Calculated properties

At the r2SCAN level, hexagonal MnTiGe [#189] shows an elongation of the crystal's equilibrium form of 1, a flatness of the Wulff construction of 1.08, an average surface energy of the equilibrium crystal shape of 1.772 J/m2, an energy of formation for a particle 5 nanometres in size of -0.369 eV per atom and an equilibrium crystal shape (ECS) sphericity Ψ of 0.95.
At the r²SCAN+rVV10 level, rhombohedral Ti<sub>3</sub>La<sub>4</sub>O<sub>12</sub> [#148] shows a volume per atom of 12 A^3/atom. Measurements on Ti3La4O12 (R-3) find a volume of 12.33 Å³/atom (diffraction).
According to r2SCAN, the (001) surface of Sr16Ru15O48 [P-1] has a molecular H<sub>2</sub> adsorption energy (DFT, r2SCAN) of -0.10 eV.
At the r2SCAN level, α-MgLiP shows a shear modulus μ of 47 GPa and a tensile modulus of 110 GPa.
According to PBEsol, monoclinic SbTeSe<sub>4</sub> [#10] has a magnetic moment of 0.0 μ_B/atom.
At the HSE06 level, inverse spinel Zn2SnO4 [Imma] shows a theoretical direct band gap of 2.86 eV, a theoretical E<sub>g</sub> (with SOC) of 2.86 eV, a density ρ of 6.39 g/cm³ and an E<sub>hull</sub> (compound itself excluded from the hull) of 19 meV atom⁻¹. Experiment gives Zn2SnO4 (spinel, Fd-3m) a density of 6.393 g/cm³ (X-ray density).
At the HSEsol level, monoclinic Sn<sub>16</sub>Mg<sub>16</sub>SbAs<sub>16</sub>P<sub>15</sub> [#5] shows a theoretical E<sub>g</sub> (with SOC) of 1.56 eV, a density ρ of 4.07 g/cm³ and an E<sub>hull</sub> (compound itself excluded from the hull) of 16 meV atom⁻¹.
According to r2SCAN, interstitial Ne in Fe5GeB2 [I4/mcm] has a binding energy of a single interstitial Ne atom of -5.18 eV, a partial atomic volume of a single added Ne atom of 14.4 Å3 and a change in total magnetic moment of the cell on adding one Ne atom of -0.09 μ_B.
At the an estimate of Ce³⁺'s light (r²SCAN+U ΔSCF and a learned potential's force constants, scaled to measurement) level, sodium yttrium pyrophosphate [P21/m] (remark: in a strongly distorted host) shows an estimated photon energy of 5d → 4f emission from trivalent cerium of 3.83 eV.
At the r2SCAN level, rhombohedral TaLiN<sub>2</sub> [#166] shows a volume per atom of 10 A^3/atom.
At the r2SCAN level, the (110) surface of Rh2NbGa [I4/mmm] shows an E<sub>vac</sub> − E<sub>F</sub> of 4.3 eV.
At the r2SCAN level, hexagonal TaSnS<sub>2</sub> (0001) [#194] (remark: on the Sn side of (0001), next to Sn) shows a r2SCAN H<sub>2</sub>(g) dissociative chemisorption barrier of 1.622 eV, a final-state energy for H<sub>2</sub> dissociation onto adjacent sites (r2SCAN) of 1.40 eV and a r2SCAN TS energy for H<sub>2</sub> dissociation relative to the gas-phase molecule and clean surface of 1.62 eV.
At the r2SCAN level, epsilon-FeSi (100) (no spin) shows a specific surface energy of 2.7 J/m2.
According to r2SCAN, Ba3ZnO4 [R-3c] has a density ρ of 6.03 g/cm³, an E<sub>hull</sub> (compound itself excluded from the hull) of 27 meV atom⁻¹ and a crystal binding energy relative to isolated atoms of 4.87 eV per atom.
According to vdW-DF-cx, hexagonal ZnCuBa<sub>2</sub> [#194] has a density ρ of 4.77 g/cm³ and a density of states at the Fermi level of 0.87 per eV per atom.
According to r2SCAN, orthorhombic Rh<sub>5</sub>Ca<sub>2</sub>B<sub>4</sub> [#69] has a surface energy of the most stable facet and termination of 1.33 J/m2.
According to r²SCAN+rVV10, tetragonal PtNb<sub>2</sub>Zr<sub>2</sub> (001) [#139] has a specific surface energy of 2.1 J/m2.
According to r2SCAN, SmMgIn [P-62m] has a lowest formation energy of an A<sub>B</sub> + B<sub>A</sub> antisite defect pair of 0.75 eV.
At the r²SCAN+rVV10 level, monoclinic Sn<sub>2</sub>Be<sub>2</sub>AsP<sub>3</sub> (201) [#5] shows a specific surface energy of 1.2 J/m2.
At the r²SCAN+rVV10 level, orthorhombic ZnEu<sub>2</sub>Sr [#63] shows an E<sub>f</sub> of -0.1 eV per atom.
At the r2SCAN level, tetragonal BeZn<sub>3</sub>Se<sub>4</sub> [#121] shows a shear modulus μ of 35 GPa and a tensile modulus of 90 GPa.
According to r²SCAN+rVV10, LiZnAsO4 [I-4] has a magnetic moment of 0.0 μ_B/atom.
At the r2SCAN level, orthorhombic SnCoMn<sub>2</sub> [#44] shows a volume per atom of 15 A^3/atom.
At the r2SCAN level, tetragonal InPdSc<sub>2</sub> (110) [#123] shows an E<sub>vac</sub> − E<sub>F</sub> of 3.8 eV.
At the r²SCAN+rVV10 level, monoclinic Sr<sub>2</sub>MgB<sub>2</sub>O<sub>6</sub> [#12] shows a volume per atom of 11 A^3/atom. As measured, it has a volume of 11.35 Å³/atom (113 K, diffraction).
According to r2SCAN, monoclinic Pd<sub>8</sub>Si<sub>2</sub>P (201) [#12] has a molecular H<sub>2</sub>O adsorption energy (DFT, r2SCAN) of -0.47 eV.
At the r2SCAN level, tetragonal Fe<sub>2</sub>Sr<sub>2</sub>OSe<sub>2</sub>F<sub>2</sub> [#139] shows a saturation magnetization of 0.00 T and an energy of the lowest non-ferromagnetic order relative to the ferromagnetic state of -53 meV per magnetic atom.
At the r²SCAN+rVV10 level, orthorhombic TaSr<sub>2</sub>KO<sub>5</sub> (011) [#71] shows a semi-local DFT electron affinity (EA) of -0.21 eV and a depth of the valence band maximum below the vacuum level in semilocal DFT of 3.69 eV.
According to GW (G0W0 from r²SCAN), wurtzite-derived Mg<sub>2</sub>PN<sub>3</sub> (start: r²SCAN) has a theoretical band-gap energy of 5.8 eV. When it is measured, the band gap is 5.3 eV (powder, N K-edge X-ray emission and absorption spectroscopy).
According to r2SCAN, tetragonal Ti<sub>3</sub>Si<sub>2</sub> (211) [#127] has a specific surface energy of 2.1 J/m2.
According to r²SCAN0, Mg8Sc15IrO32 [R-3m] has a theoretical band-gap energy of 5.4 eV.
At the r²SCAN+rVV10 level, cubic MgSc<sub>3</sub>O [#221] shows a shear modulus μ of 69 GPa and a tensile modulus of 166 GPa.